## CuAl2SbSe2 (I-4m2)
DFT-PBEsol results
ΔHf: -0.38 eV atom⁻¹

## MoRu4Al3 (P4/mmm)
DFT-r2SCAN results
incompressibility: 244 GPa

## Ti2Al5 (R-3m)
MACE-MPA-0 (machine-learned potential) results
remark: without LO-TO splitting
ω_max(Γ): 294 cm⁻¹

## Pb2BiNbO6 (C2/m)
DFT (LDA) results
calculated bandgap energy: 1.55 eV

## LiCd2GaSe4 (I-42m)
DFT-HSE06 results
ΔHf: -0.90 eV atom⁻¹

## La4SnSbTe2 (P2/m), on the lattice of La4SnAsTe2
DFT-r2SCAN results
mean nearest-neighbor separation: 3.205 Å
⟨dNN⟩ (Sb site, 6-fold coordination): 3.198 Å

## PbS (Cmcm), at 6 GPa
DFT-HSE06 results
median ħω of optical transitions: 3.747 eV

## SrIrRhO6 (P-31m)
DFT-r2SCAN results
V/N: 13.9 Å3/atom

## FePtPdMn (I-4m2)
DFT (LDA) results
remark: not the ground state
net magnetic moment μ: 1.78 μ_B/atom

## Mg2Zn3S5 (Imm2), -1% uniaxial strain along [010]
DFT-r2SCAN results
V/N: 20.6 Å3/atom

## HfV3S5Te3 (P3m1)
DFT (LDA) results
remark: doubtful: it includes the strain energy of another functional's geometry
ΔHf: -0.92 eV atom⁻¹

## Y2Mn3NiSi4 (P-4m2)
DFT-PBEsol results
incompressibility: 147 GPa

## Rh3Co4Pt (Pmm2)
SevenNet-0 (machine-learned potential) results
incompressibility: 216 GPa

## Ag4SiGeS6 (P1)
TASK results
calculated min. direct gap: 1.885 eV

## Mg4La4BiAs3O2 (Amm2)
DFT (LDA) results
electronic DOS in a window of about ±0.4 eV centered on the Fermi energy: 0.449 states/eV per atom

## MgZnSSe (R3m)
WC results
calculated min. direct gap: 1.830 eV

## MgZn4O5 (Immm), +2% biaxial strain in the (001) plane
MACE-MPA-0+D3(BJ) (machine-learned potential) results
strain energy per atom: 7.716 meV/atom
average in-plane stress (tensile positive): 6.167 GPa

## Nb5O2 (I4/mmm)
HSE06+D3(BJ) results
V/N: 13.3 Å3/atom

## MgZnLa2In2 (Cmcm)
DFT-PBEsol results
remark: doubtful: it relaxed to a cell whose proportions differ from the given one's by over 8%
electronic DOS in a window of about ±0.4 eV centered on the Fermi energy: 0.930 states/eV per atom
G_Hill: 22.47 GPa
VRH Young's modulus: 58.57 GPa
ω_max(Γ) of the simulation cell: 271.4 cm⁻¹
energy relative to the ordered Immm structure: 13.08 meV/atom
Poisson's ratio (Voigt–Reuss–Hill average): 0.303

## CdIn2SiO6 (R3), +3% uniaxial strain along [0001]
GW (G0W0 from r²SCAN) results
calculated bandgap energy: 2.72 eV

## Cs6TeSO8F2 (F-43m)
DFT-HSE06 results
V/N: 25.3 Å3/atom

## Sb2Te3, freestanding sheet
DFT-r2SCAN results
a-axis lattice constant: 4.270 Å
b lattice parameter: 10.73 Å
mean nearest-neighbor separation: 2.907 Å
vertical distance between the top and bottom atoms: 6.539 Å

## Ba5Se4Te (I4/m)
DFT-PBEsol results
G_Hill: 21.49 GPa
VRH Young's modulus: 54.29 GPa
elastic constant C11: 80.89 GPa
elastic constant C12: 21.61 GPa
elastic constant C13: 12.45 GPa

## MnIrZn4 (C2/m), +1% uniaxial strain along [100]
DFT-PBEsol results
V/N: 13.4 Å3/atom

## Ti2NbVSi4 (Pmmm)
PET-OMat-S (machine-learned potential) results
minimum optical phonon frequency ω_min at the Γ point (imaginary modes negative): -65.22 cm⁻¹

## SnTaMoS6 (P3m1)
DFT-HSE06 results
remark: doubtful: it includes the strain energy of another functional's geometry
ΔHf: -0.62 eV atom⁻¹

## WSeS (C2/m), C2/m order with 65% unlike pairs
PET-OMAD-S+D3(BJ) (machine-learned potential) results
ΔHf: -0.80 eV atom⁻¹

## TlGaSeTe (R3m)
r²SCAN+D3(BJ) results
ΔHf: -0.31 eV atom⁻¹

## C2H6O6 (P2_1/c)
r²SCAN+D3(BJ)-ATM results
V/N: 8.1 Å3/atom
experimental value: volume 8.73 Å³/atom (100 K, diffraction)

## Ni2Al3 (I4/mmm), +2.4% uniaxial strain along [100], other dimensions held
DFT-r2SCAN results
mean nearest-neighbor separation: 2.477 Å
minimum first-shell distance around Al: 2.453 Å
longest Al bond length in the first coordination shell: 3.037 Å

## TiCu5 (F-43m), +0.5% uniaxial strain along [110]
DFT-r2SCAN results
calculated density: 8.082 g/cm³
mean nearest-neighbor separation: 2.496 Å
minimum first-shell distance around Ti: 2.772 Å
longest Ti bond length in the first coordination shell: 2.907 Å
mean transverse normal strain: -0.147 %

## layered perovskite Sr2RuO4
MS1 results
electronic DOS in a window of about ±0.2 eV centered on the Fermi energy: 0.501 states/eV per atom